First-principles data

crystal; space group; system; theory; remark; result; experimental value
ZnPo; F-43m; -; DFT (LDA); -; "longitudinal acoustic velocity (polycrystalline average) 3.053 km s⁻¹; polycrystalline shear wave velocity 1.517 km s⁻¹; Debye temperature (elastic) 161.7 K"; -
Bi4S3Te3; R3m; -; r2SCAN+D4; doubtful: it includes the strain energy of another functional's geometry; formation energy per atom -0.37 eV atom⁻¹; -
orthorhombic Co6 Hf1 Si6 Ti1 Zr1; Fmm2; -; r2SCAN+rVV10; -; near-Fermi-level density of states (DOS, window half-width ≈ 0.4 eV) 0.503 states/eV per atom; -
tetragonal Ge1 Ni3 Pt3 Si5; P4mm; -; PET-OMat-S (machine-learned potential); -; volume per atom 13.6 Å³/atom; -
tetragonal Fe1 Ni4 Zn3; P4/mmm; (001)-plane biaxial strain: +2%; PBEsol+DMFT; -; "maximum long-time d-shell magnetic moment in the paramagnetic phase 2.380 μ_B; largest instantaneous d-shell magnetic moment 2.659 μ_B"; -
Hg3ZnSTe3; R3m; -; DFT-PBEsol; -; formation energy per atom -0.22 eV atom⁻¹; -
trigonal S2 Se2 Sn1 Zr1; P-3m1; -; HSE06+D3; -; volume per atom 24.8 Å³/atom; -
trigonal Ge1 Si5; P3m1; ε_[11-20] = -1.2%, uniaxial; GW (G0W0 from PBEsol); -; calculated energy gap 0.66 eV; -
orthorhombic Gd3 Pb7; Cmmm; -; DFT-PBEsol; -; volume per atom 27.8 Å³/atom; -
tetragonal Ca1 Cu3 O6 Sn2; P4mm; -; DFT-r2SCAN; -; calculated energy gap 0.00 eV; -
hexagonal Bi1 P1 Ti2; P6_3/mmc; -; DFT-PBEsol; -; formation energy per atom -0.84 eV atom⁻¹; -
tetragonal Ba1 C4 O4; I4_1/amd; -; MACE-MPA-0 (machine-learned potential); -; "C11 79.69 GPa; C12 7.57 GPa; C13 29.52 GPa; C33 138.4 GPa; C44 -0.46 GPa"; -
orthorhombic Au2 Y1 Zn5; Immm; -; DFT-PBEsol; -; volume per atom 17.2 Å³/atom; -
tetragonal Br1 Ce2 Cl1 Se2; P-4m2; ε_[001] = +1%, uniaxial; OFR2; -; magnetic moment per atom 0.33 μB/atom; -
monoclinic O5 Ta2; C2/m; -; DFT-HSE06; -; calculated energy gap 4.73 eV; O5 Ta2 (phase not stated): band gap = 4.0 eV (n-type)
CoPt2Cu3; Pmmm; +1.5% biaxial strain in the (001) plane, other dimensions held; PET-OMat-S (machine-learned potential); -; "energy difference ΔE with respect to the unstrained lattice 7.030 meV per atom; mean in-plane stress σ∥ (positive = tensile) 5.517 GPa"; -
chalcopyrite CuInTe2; -; -; DFT-r2SCAN; -; bulk modulus K 49 GPa; bulk modulus = 36 GPa
cubic Co3 Sb1; Pm-3m; -; DFT-r2SCAN; -; "near-Fermi-level density of states (DOS, window half-width ≈ 0.2 eV) 0.650 states/eV per atom; Fermi-surface average of vF 1.638 10⁵ m/s; polycrystalline shear modulus in the Voigt-Reuss-Hill approximation 132.6 GPa; Young's modulus (Voigt–Reuss–Hill average) 331.4 GPa; C11 369.8 GPa; C12 146.3 GPa"; -
monoclinic S1 Te1 Y1; Cm; -; SCAN+rVV10; -; effective mass of electrons 0.60 m_e; -
RbKCl2F12; R-3; -; DFT-PBEsol; -; hole conductivity effective mass (directional harmonic mean) 4.632 m_e; -
orthorhombic Al5 As6 Ga1; Pmm2; under an applied pressure of 0.5 GPa; DFT-PBEsol; -; "lowest optical phonon frequency at Γ (imaginary shown as negative) 60.57 cm-1; mean clamped-ion dielectric constant 10.13; static refractive index n(0) averaged over directions 3.183"; -
tetragonal Ni1 Zn4 Zr5; P4/mmm; (001)-plane biaxial strain: +0.8%; DFT-r2SCAN; doubtful: the average over energy may be far from the value at the Fermi level itself, and can even change the other way; near-Fermi-level density of states (DOS, window half-width ≈ 0.2 eV) 0.724 states/eV per atom; -
rhombohedral Co2 O6 Pd1 Rh1; R3; 75% unlike-species pairs, R3 ordering; DFT-r2SCAN; doubtful: the run may have ended in a false, metastable or unconverged electronic or spin state; "near-Fermi-level density of states (DOS, window half-width ≈ 0.4 eV) 0.498 states/eV per atom; spin polarization near EF 30.66 %; largest single-site spin moment (m_max) 1.652 μ_B"; -
Fe3TlGe2; P6/mmm; -; DFT-PBEsol; not the ground state; magnetic moment per atom 0.71 μB/atom; -